First-principles data

We ran DFT (r2SCAN) on Mn3 N1 Ni1 in P4/mmm and found that its electronic DOS in a window of about ±0.2 eV centered on the Fermi energy is 0.699 states/eV per atom, its spin polarization near the Fermi level is -37.43 % and its highest spin moment of any atom is 3.311 Bohr magnetons.
When T′-phase Nd2CuO4 (+3.6% shear strain between [100] and [001]) is calculated with DFT (PBE), the electronic DOS in a window of about ±0.2 eV centered on the Fermi energy is 1.404 states/eV per atom, the spin polarization near the Fermi level is 94.15 %, the highest spin moment of any atom is 2.739 Bohr magnetons, the total energy per atom referenced to zero strain is 1.610 meV/atom and the shear stress τ is 1.109 GPa. In experiments on Nd2CuO4 (I4/mmm), the ordered moment is 1.3 μB (for Nd, roughly, at 0.4 K, by neutron scattering, on a single crystal).
We ran AM05 on rock-salt ZrN in Fm-3m (-0.75% biaxial strain in the (001) plane) and found that its electronic DOS in a window of about ±0.2 eV centered on the Fermi energy is 0.321 states/eV per atom, its average electron speed at the Fermi level is 10.44 10⁵ m/s, its total energy per atom referenced to zero strain is 2.910 meV/atom and its half-trace of the in-plane stress tensor (compression negative) is -5.134 GPa.
We ran DFT (LDA) on Ag1 Hf2 in I4/mmm and found that its electronic DOS in a window of about ±0.2 eV centered on the Fermi energy is 0.425 states/eV per atom and its average electron speed at the Fermi level is 4.869 10⁵ m/s.